DFT results

r²SCAN+rVV10 predicts that ordered Ta₀.₅Nb₀.₅PtSe₃Te [No. 156] has a formation energy from the elements of -0.55 eV per atom.

DFT-r2SCAN gives Nb₄Mo [No. 166] a density of states within about 0.2 eV of the Fermi energy of 1.015 states/eV per atom.

DFT-r2SCAN gives ordered Cd₀.₂Hg₀.₆Mg₀.₂Se [No. 20] an atomic volume of 28.8 Å³/atom.

DFT-PBEsol predicts that LiBrF₆ [No. 166] has an atomic volume of 15.2 Å³/atom.

DFT-PBEsol gives TiPt8 [I4/mmm] (-2% uniaxial strain along [110]) a density of states within about 0.2 eV of the Fermi energy of 0.907 states/eV per atom, a strain energy Es of 3.820 meV atom⁻¹ and a tension-positive uniaxial stress of -4.022 GPa.

DFT-PBEsol predicts that MgCu₄P₂ [No. 166] has an atomic volume of 13.4 Å³/atom.

In experiments on SnSSe (alloy, P-3m1), the band gap is 1.59 eV (nanostructure, diffuse reflectance). HSE06+D3(BJ) predicts that SnSSe [No. 3] has a computed bandgap of 1.28 eV.

MACE-MPA-0 (machine-learned potential) predicts that Ni2Pd2Au3In2 [P-1] (P-1 order with 57% unlike pairs) has an E − E(Cm ordering) of -7.718 meV atom⁻¹.

MACE-MPA-0 (machine-learned potential) predicts that Cd7In3O2 [Cmmm] has an atomic volume of 22.5 Å³/atom.

BEEF-vdW predicts that Hf2IrGe2 [P4/mbm] has a density of states within about 0.2 eV of the Fermi energy of 0.454 states/eV per atom.

DFT-HSE06 gives Mn2Rh3Sb [P-3m1] (+3% biaxial strain in the (0001) plane) a computed bandgap of 0.00 eV.

DFT-PBEsol gives FePd6Au [P4/mmm] (on the lattice of FePd6Ni) a computed bandgap of 0.00 eV.

vdW-DF-C09 predicts that VAu₃ [No. 221] has an atomic volume of 16.8 Å³/atom.

HISS predicts that FePb₂C₆As₆ [No. 162] has a density of states within about 0.4 eV of the Fermi energy of 0.337 states/eV per atom.

rev-vdW-DF2 gives Cd₂Al₂Se₃Te₂ [No. 164] (+3% biaxial strain in the (0001) plane) a strain energy Es of 12.99 meV atom⁻¹ and an avg. in-plane stress (+ = tension) of 2.498 GPa.

MACE-MPA-0 (machine-learned potential) predicts that Co4PdPt3 [P-6m2] has a Hill-averaged shear modulus GH of 89.16 GPa, a Hill Young's modulus EH of 234.4 GPa, a C11 of 352.9 GPa, a C12 of 169.9 GPa, a C13 of 126.7 GPa and a C33 of 348.0 GPa.

DFT-PBEsol gives Pt2NiSn [P4/mmm] a formation energy from the elements of -0.38 eV per atom.

As measured, unstrained Li3Sb (P63/mmc) has a volume of 19.88 Å³/atom (diffraction). optB88-vdW gives hexagonal lithium antimonide (+3.6% biaxial strain in the (0001) plane) an atomic volume of 21.4 Å³/atom.

DFT-r2SCAN gives Zn₂WO₄ [No. 15] an atomic volume of 13.4 Å³/atom.

MACE-MPA-0 (machine-learned potential) predicts that Cd₃Be₅S₄Se₄ [No. 156] has a bulk modulus of 65 GPa.

As measured, ZnS (F-43m) has a band gap of 3.8 eV (zincblende, direct). LAK gives zinc-blende ZnS [F-43m] a computed minimum vertical band gap of 3.107 eV.

PET-OMat-S (machine-learned potential) gives Mg₂La₂Pt₃ [No. 166] (remark: without LO-TO splitting) a top zone-centre optical mode of 274 cm⁻¹.

DFT-PBEsol gives Co2PtNi3 [R-3m] an atomic volume of 11.3 Å³/atom.

optPBE-vdW predicts that EuCo₄P₃ [No. 123] has a formation energy from the elements of -0.77 eV per atom.

GAM predicts that Ru4Ni5 [I4/mmm] has a formation energy from the elements of 0.15 eV per atom.

DFT (LDA) predicts that BaCu₃O₄ [No. 65] (+0.75% uniaxial strain along [001]) (remark: doubtful) has a largest single-site spin moment (m_max) of 0.000 μB.

DFT-r2SCAN gives TaV2 [Cmmm] (-0.8% uniaxial strain along [100]) a maximum first-shell bond length around tantalum of 3.121 Å and a mean lateral strain ε_lat of 0.307 %.

DFT-r2SCAN gives PdPt₅ [No. 12] a density of states within about 0.2 eV of the Fermi energy of 1.723 states/eV per atom.

DFT-HSE06 predicts that Ni4Cu5Sn3 [P3m1] (on the lattice of Ni4Cu5Al3) has a density of states within about 0.4 eV of the Fermi energy of 0.280 states/eV per atom.

DFT (LDA) predicts that Pt₂Si₃ [No. 194] has a formation energy from the elements of -0.54 eV per atom.

DFT-PBEsol predicts that Ni₃In₂Se₂ [No. 166] (+1% uniaxial strain along [1-100], other dimensions held) has a density of states within about 0.2 eV of the Fermi energy of 0.543 states/eV per atom, a strain energy Es of 0.618 meV atom⁻¹ and a tension-positive uniaxial stress of 1.284 GPa.

GW (G0W0@r²SCAN) predicts that B₈P₆SbAs [No. 38] (-3.6% uniaxial strain along [001], other dimensions held) has a computed bandgap of 1.36 eV.